Simulation summary

When a neutral N-site vacancy in ZrNI (space group R-3m, no. 166) (supercell of 24 atoms) is calculated with hybrid DFT (HSE06), the calculated widest gap in the density of states around EF is 1.150 eV and the calculated HOMO-LUMO gap is 0.000 eV.
We ran HSEsol on Zn incorporated on the Ga sublattice in Sc2GaAlO6 (space group R3, no. 146) (1/4 substitution) and found that its calculated widest gap in the density of states around EF is 5.404 eV, its calculated HOMO-LUMO gap is 0.000 eV, its total magnetization of the cell is 1 μB and its max. atomic spin moment ms is 0.154 μB.
In experiments on undoped SiO2 (phase not stated), the band gap is 9.0 eV (indirect). We ran DFT (PBEsol) on Ge incorporated on the Si sublattice in SiO2 (space group I-4, no. 82) (1/12 substitution) and found that its calculated widest gap in the density of states around EF is 5.266 eV and its calculated HOMO-LUMO gap is 5.266 eV.
We ran r2SCAN+D3(BJ)-ATM on a neutral Sn-site vacancy (site 2 of 3) in Sn3ZnO4 (space group P-1, no. 2) (supercell of 32 atoms) and found that its calculated widest gap in the density of states around EF is 1.340 eV and its calculated HOMO-LUMO gap is 0.000 eV.
We ran DFT (PBEsol) on a neutral Bi-site vacancy in Sc2BiO4Cl (space group P4/mmm, no. 123) (supercell of 32 atoms) and found that its calculated widest gap in the density of states around EF is 2.000 eV and its calculated HOMO-LUMO gap is 0.000 eV.
When a neutral Sn-site vacancy in SnBiSbTe4 (space group R3m, no. 160) (supercell of 28 atoms) is calculated with rev-vdW-DF2, the calculated widest gap in the density of states around EF is 0.524 eV and the calculated HOMO-LUMO gap is 0.000 eV.
Experimentally, undoped HfO2 (monoclinic, P21/c) has a band gap of 5.8 eV. We ran hybrid DFT (HSE06) on Cu incorporated on the Hf sublattice in t-HfO2 (1/8 substitution) and found that its calculated widest gap in the density of states around EF is 4.110 eV, its calculated HOMO-LUMO gap is 1.605 eV, its total magnetization of the cell is 3 μB and its max. atomic spin moment ms is 0.982 μB.
When Ga incorporated on the Si sublattice (site 5 of 5) in SnSi5C6 (space group P3m1, no. 156) (1/20 substitution) is calculated with GFN1-xTB (tight binding), the calculated widest gap in the density of states around EF is 1.772 eV and the calculated HOMO-LUMO gap is 0.000 eV.
We ran mBJ on a neutral Y-on-Al antisite in YAl2N3 (space group P-3m1) (24-atom cell) and found that its calculated widest gap in the density of states around EF is 1.435 eV and its calculated HOMO-LUMO gap is 1.435 eV.
When a neutral Ga-on-In antisite in InGa2AlO6 (space group R3) (40-atom cell) is calculated with AM05, the calculated widest gap in the density of states around EF is 2.679 eV and the calculated HOMO-LUMO gap is 2.679 eV.
When Sn substituting for Al (site 1 of 2) in Hg3Al2S6 (space group R3) (1 in 6) is calculated with DFT (PBEsol), the calculated widest gap in the density of states around EF is 0.601 eV and the calculated HOMO-LUMO gap is 0.000 eV.
As measured, undoped CuBiSCl2 (orthorhombic Cmcm) has a band gap of 1.25 eV (powder, UV-vis-NIR diffuse reflectance). We ran PBE+D3(BJ) on Zr incorporated on the Bi sublattice in CuBiSCl2 (space group Cmcm, no. 63) (doped with 25% zirconium) and found that its calculated widest gap in the density of states around EF is 0.506 eV and its calculated HOMO-LUMO gap is 0.000 eV.